GAM gives the (110) Ni₂AgCu₅ surface (Pmm2) (10.4 Å thin film) a work function φ of 4.57 eV. GGA-PBEsol predicts that V₄SO₇ (Cm) (large pair separation) has a density of states within about 0.4 eV of the Fermi energy of 0.471 states/eV per atom, a DOS spin polarization near EF of 61.15 %, a total magnetization of the cell of 5.99 Bohr magnetons and a maximum spin magnetic moment on a single atom of 1.014 Bohr magnetons. LDA gives a neutral Nb-site vacancy (site 3 of 3) in Nb₅Ru (P4/mmm) (calculated in a cell of 24 atoms) a density of states within about 0.4 eV of the Fermi energy of 0.922 states/eV per atom. LDA predicts that a neutral Ga vacancy (site 2 of 5) in InGa5As4Sb2 (P3m1) (36-atom cell) has a computed HOMO-LUMO gap of 0.000 eV. HSE predicts that MgHg₂S₃ (Cmc2₁) has an E_form of -0.69 eV/atom. SevenNet-0 (machine-learned potential) predicts that Ta₂Nb₄VN₇ (P6̄m2) has an elastic stiffness coefficient c44 of 109.2 GPa and a Poisson's ratio (Voigt–Reuss–Hill average) of 0.321. rVV10 predicts that 1T-PdSe₂ has a V/N of 21.1 A^3/atom. When PdSe2 (Pbca) is measured, the volume is 21.20 Å³/atom (diffraction). PET-OMat-S (machine-learned potential) gives a neutral Ga-site vacancy (12-fold site) in LaCu₄Ga₆ (P6̄m2) (33-atom cell, chemical potentials of the pure elements) an E_f of 0.82 eV. GGA-PBEsol predicts that the (110) surface of Fe5Co3PdNi (P4mm) (5.7 Å film) has a net magnetization of 2.04 μB/atom. PET-MAD-S 1.6 (machine-learned potential) predicts that B₂NP (R3m) (remark: without LO-TO splitting) has a highest-frequency Γ mode without LO–TO splitting of 1128 cm-1. BLYP predicts that the (101̄0) PtAgBi₂ surface (P3̄m1) (7.7 Å thin film) has a work function φ of 3.92 eV. HISS gives a neutral O interstitial defect in Hf₃TaSe₈ (P3̄m1) (calculated in a cell of 36 atoms) a density of states within about 0.4 eV of the Fermi energy of 0.173 states/eV per atom. GGA-PBEsol predicts that La substituting for Gd in M-type GdTaO4 (C2/c) (1 in 4) has a total magnetization of the cell of 21 Bohr magnetons and a maximum spin magnetic moment on a single atom of 6.875 Bohr magnetons. HSE predicts that a neutral Tl vacancy (14-fold site) in Tl3FeCl5 (Fmmm) (36-atom cell) (remark: doubtful: the cells may be in different spin or electronic states, so their differences needn't come from the stated change) has a maximum spin magnetic moment on a single atom of 3.653 Bohr magnetons. rMS-RPBEl gives CrMn₂Ni (Fm3̄m) (remark: doubtful) a density of states within about 0.2 eV of the Fermi energy of 0.990 states/eV per atom, a Fermi velocity averaged over the Fermi surface of 2.425 10⁵ m/s, a DOS spin polarization near EF of -7.24 % and a maximum spin magnetic moment on a single atom of 3.116 Bohr magnetons. OFR2 predicts that La substituting for Nb (7-fold site) in Nb5Se4 (I4/m) (1 in 15) has a density of states within about 0.4 eV of the Fermi energy of 0.535 states/eV per atom. r²SCAN predicts that neutral antisite Mo on the Nb sublattice (next to 4 Mo and 4 Nb) in Nb₂VMo (F4̄3m) (calculated in a cell of 32 atoms) has a density of states within about 0.4 eV of the Fermi energy of 1.138 states/eV per atom. sX-LDA gives a sheet of Bi2S2Te (R3m) (2 layers) a computed smallest valence-to-conduction band gap at the same k-point of 0.733 eV. r²SCAN predicts that a neutral Zr-on-Bi antisite in Sc2Zr2BiAs (I4mm) (30-atom cell) has a density of states within about 0.4 eV of the Fermi energy of 0.842 states/eV per atom. r²SCAN+rVV10 gives neutral antisite Tl on the At sublattice in TlAt (Fm3̄m) (calculated in a cell of 32 atoms) a total magnetization of the cell of 2 Bohr magnetons and a maximum spin magnetic moment on a single atom of 0.531 Bohr magnetons. r²SCAN+D3(BJ)-ATM predicts that the (101) TiAu₂ surface (I4/mmm) (15.8 Å thin film) has a surface energy γ of 2.18 J/m^2. PBEsol+DMFT predicts that a neutral B interstitial defect in FePd₃ (P6₃/mmc) (calculated in a cell of 24 atoms) has a largest long-lived d-shell local moment in the paramagnetic state of 2.977 Bohr magnetons and a largest instantaneous d-shell magnetic moment of 3.079 Bohr magnetons. HSE gives the (100) Rh₂CoSe₆ surface (C2/m) (9.1 Å thin film) a computed energy band gap of 0.00 eV. r²SCAN+rVV10 predicts that Ca₂HgI₄ (R3̄m) has a conduction-band effective mass of 0.82 m0.